Calculated properties

[Stillinger-Weber (force field)] ordered Cd0.25Zn0.75S0.25Se0.75 (R3m), -2% uniaxial strain along [1-100]: volume per atom = 23.1 A^3/atom
[GFN1-xTB (tight binding)] gallium nitride (P6_3/mmc): volume per atom = 11.3 A^3/atom [measured: GaN (P63mc): volume = 11.52 Å³/atom (diffraction)]
[AM05+U] gadolinium oxide (P-4m2): volume per atom = 16.2 A^3/atom [measured: Gd2O3 (Ia-3): volume = 15.70 Å³/atom (diffraction)]
[PBE+D3(BJ)] AlAs2LiPb (Pmmm): volume per atom = 25.2 A^3/atom
[DFT-PBE] CoCO3 (R-3c), +3% uniaxial strain along [0001]: volume per atom = 9.7 A^3/atom [measured: unstrained CoCO3 (R-3c): volume = 9.37 Å³/atom (diffraction)]
[PET-MAD-S 1.6 (machine-learned potential)] Al2NiRu (P4/mmm), +1% biaxial strain in the (110) plane: volume per atom = 12.8 A^3/atom
[vdW-DF-C09] Sb2S3 (C2/m): volume per atom = 23.1 A^3/atom [measured: Sb2S3 (Pnma): volume = 24.41 Å³/atom (diffraction)]
[PBE+D3(BJ)] BeSO4 (I-4), -3% uniaxial strain along [110]: volume per atom = 11.4 A^3/atom [measured: unstrained BeSO4 (I-4): volume = 11.59 Å³/atom (diffraction)]
[DFT (LDA)] Al3As5PSb3 (P3m1): volume per atom = 26.8 A^3/atom
[DFT-PBE] HfZrGe2Se8 (C222), at 1 GPa (remark: doubtful: it relaxed to a cell whose proportions differ from the given one's by over 8%): volume per atom = 26.9 A^3/atom
[MACE-MPA-0 (machine-learned potential)] Bi2Na2O3S (Imm2): volume per atom = 20.1 A^3/atom
[MACE-MPA-0 (machine-learned potential)] AgCoCu2 (C2/m), +1% biaxial strain in the (001) plane: volume per atom = 13.5 A^3/atom
[AM05] GePbCSn (P3m1): volume per atom = 22.3 A^3/atom
[rVV10] VPtTe4 (P2/m): volume per atom = 27.2 A^3/atom
[SevenNet-0 (machine-learned potential)] MgNb2S6 (P4_2/mnm): volume per atom = 21.6 A^3/atom
[BLYP] zinc metavanadate (C2/m): volume per atom = 13.8 A^3/atom [measured: ZnV2O6 (C2): volume = 11.07 Å³/atom (diffraction)]